DFT results

At the WC level, HfZrN2 (space group P4/mmm) (-0.8% biaxial strain in the (001) plane) shows a density of electronic states g(E) within roughly 0.2 eV on either side of the Fermi level of 0.303 states/eV per atom and an average electron speed at the Fermi level of 10.20 10⁵ m/s. At the revPBE level, Ni₂PdSn (space group F-43m, cubic) (at the lattice parameters of Ni₂CuSn) shows a density of electronic states g(E) within roughly 0.2 eV on either side of the Fermi level of 0.637 states/eV per atom, an average electron speed at the Fermi level of 5.290 10⁵ m/s and a largest single-site spin moment (m_max) of 0.000 μB. At the PW91 level, WO2Br (space group P4/mmm) shows a density of electronic states g(E) within roughly 0.2 eV on either side of the Fermi level of 0.475 states/eV per atom and an average electron speed at the Fermi level of 5.723 10⁵ m/s. According to PBEsol, Co₂O₄PdPt (space group C2/m, monoclinic) (+3% biaxial strain parallel to (100)) has a density of electronic states g(E) within roughly 0.2 eV on either side of the Fermi level of 0.188 states/eV per atom and a mean biaxial stress (tension positive) of 10.94 GPa. According to r2SCAN, CrH₂Sc (space group Pmmm, orthorhombic) has a density of electronic states g(E) within roughly 0.2 eV on either side of the Fermi level of 0.288 states/eV per atom, an average electron speed at the Fermi level of 3.770 10⁵ m/s, a spin polarization near the Fermi level of -7.47 % and a largest single-site spin moment (m_max) of 2.093 μB. At the PBE level, AuGa2 (space group P4/mmm) shows a density of electronic states g(E) within roughly 0.2 eV on either side of the Fermi level of 0.343 states/eV per atom. According to PBE, PbSnZn₂ (space group Pm, monoclinic) has a density of electronic states g(E) within roughly 0.2 eV on either side of the Fermi level of 0.399 states/eV per atom and an average electron speed at the Fermi level of 11.19 10⁵ m/s. At the PBEsol level, Se₅TaV (space group Pm, monoclinic) (at 4 GPa) shows a density of electronic states g(E) within roughly 0.2 eV on either side of the Fermi level of 0.609 states/eV per atom, a spin polarization near the Fermi level of 20.20 % and a largest single-site spin moment (m_max) of 0.489 μB. According to PBEsol, Co₆W (space group I4/mmm, tetragonal) has a density of electronic states g(E) within roughly 0.2 eV on either side of the Fermi level of 1.177 states/eV per atom, a spin polarization near the Fermi level of -54.85 % and a largest single-site spin moment (m_max) of 1.635 μB. According to r2SCAN, Se (space group C2/m) (at 0.5 GPa) (remark: doubtful) has a density of electronic states g(E) within roughly 0.2 eV on either side of the Fermi level of 0.131 states/eV per atom. According to r2SCAN, CrN₂Zr (space group P4/mmm, tetragonal) has a density of electronic states g(E) within roughly 0.2 eV on either side of the Fermi level of 0.328 states/eV per atom, an average electron speed at the Fermi level of 5.890 10⁵ m/s, a spin polarization near the Fermi level of 41.61 % and a largest single-site spin moment (m_max) of 3.135 μB. According to r2SCAN, C54 Si₂Ti (ε = +1.5% along [100], all other strain components zero) has a density of electronic states g(E) within roughly 0.2 eV on either side of the Fermi level of 0.349 states/eV per atom. At the WC level, CoIr₂Ru (space group C2/m, monoclinic) (+0.8% biaxial strain parallel to (001)) shows a density of electronic states g(E) within roughly 0.2 eV on either side of the Fermi level of 1.174 states/eV per atom, an average electron speed at the Fermi level of 4.138 10⁵ m/s, a spin polarization near the Fermi level of -8.36 % and a largest single-site spin moment (m_max) of 1.219 μB. At the LDA level, MoSe₆Te (space group P4/mmm, tetragonal) shows a density of electronic states g(E) within roughly 0.2 eV on either side of the Fermi level of 0.721 states/eV per atom. According to PBEsol, CaF2-type NiSi₂ (at 16 GPa) has a density of electronic states g(E) within roughly 0.2 eV on either side of the Fermi level of 0.282 states/eV per atom and an average electron speed at the Fermi level of 6.151 10⁵ m/s. According to WC, AuCu₂ (space group I4/mmm, tetragonal) (+1% [110] uniaxial strain) has a density of electronic states g(E) within roughly 0.2 eV on either side of the Fermi level of 0.299 states/eV per atom and an average electron speed at the Fermi level of 10.26 10⁵ m/s. At the RPBE level, FeSe (space group Fm-3m, cubic) (remark: not the ground state) shows a density of electronic states g(E) within roughly 0.2 eV on either side of the Fermi level of 1.836 states/eV per atom, a spin polarization near the Fermi level of -74.85 % and a largest single-site spin moment (m_max) of 3.038 μB. At the PBEsol level, C₃NbTa₂ (space group Immm, orthorhombic) shows a density of electronic states g(E) within roughly 0.2 eV on either side of the Fermi level of 0.314 states/eV per atom. According to r2SCAN, CaCu₃Zn₂ (space group Cmmm, orthorhombic) (-3% [100] uniaxial strain) (remark: doubtful: the k-mesh, or the interpolation on it, may be too coarse) has a density of electronic states g(E) within roughly 0.2 eV on either side of the Fermi level of 0.447 states/eV per atom. According to PBEsol, beta-Fe₂Ge has a density of electronic states g(E) within roughly 0.2 eV on either side of the Fermi level of 0.964 states/eV per atom, a spin polarization near the Fermi level of -38.53 % and a largest single-site spin moment (m_max) of 2.246 μB. According to PBEsol, GeNiPdSi (space group Pm, monoclinic) (ε = +2.4% along [100], all other strain components zero) has a density of electronic states g(E) within roughly 0.2 eV on either side of the Fermi level of 0.304 states/eV per atom. According to PBEsol, a sheet of RuFeBr6 (-0.8% biaxial strain in its plane) (remark: doubtful) has a density of electronic states g(E) within roughly 0.2 eV on either side of the Fermi level of 1.225 states/eV per atom, a spin polarization near the Fermi level of 21.33 %, a largest single-site spin moment (m_max) of 3.559 μB, a strain energy per atom of 0.725 meV per atom and an average in-plane stress σ2D (+ tensile, − compressive) of -0.214 N/m. At the PBEsol level, Os (space group P63/mmc) shows a density of electronic states g(E) within roughly 0.2 eV on either side of the Fermi level of 0.585 states/eV per atom, an average electron speed at the Fermi level of 8.046 10⁵ m/s, a Voigt–Reuss–Hill shear modulus of 285.0 GPa, an aggregate Young's modulus Y (VRH) of 701.9 GPa, a stiffness matrix element C11 of 800.7 GPa and a stiffness matrix element C12 of 243.0 GPa. Experimentally, it has a shear modulus of 275.2 GPa (single crystal, Hill average of measured single-crystal constants), a Young's modulus of 620 GPa (hexagonal, 298 K), a C11 of 749.5 GPa (single crystal, 300 K) and a C12 of 229.9 GPa (single crystal, 300 K). According to PBEsol, ordered Co₃Sn₀.₅Ge₀.₅C (space group P4/mmm, tetragonal) has a density of electronic states g(E) within roughly 0.2 eV on either side of the Fermi level of 0.870 states/eV per atom, a spin polarization near the Fermi level of -0.65 % and a largest single-site spin moment (m_max) of 0.344 μB.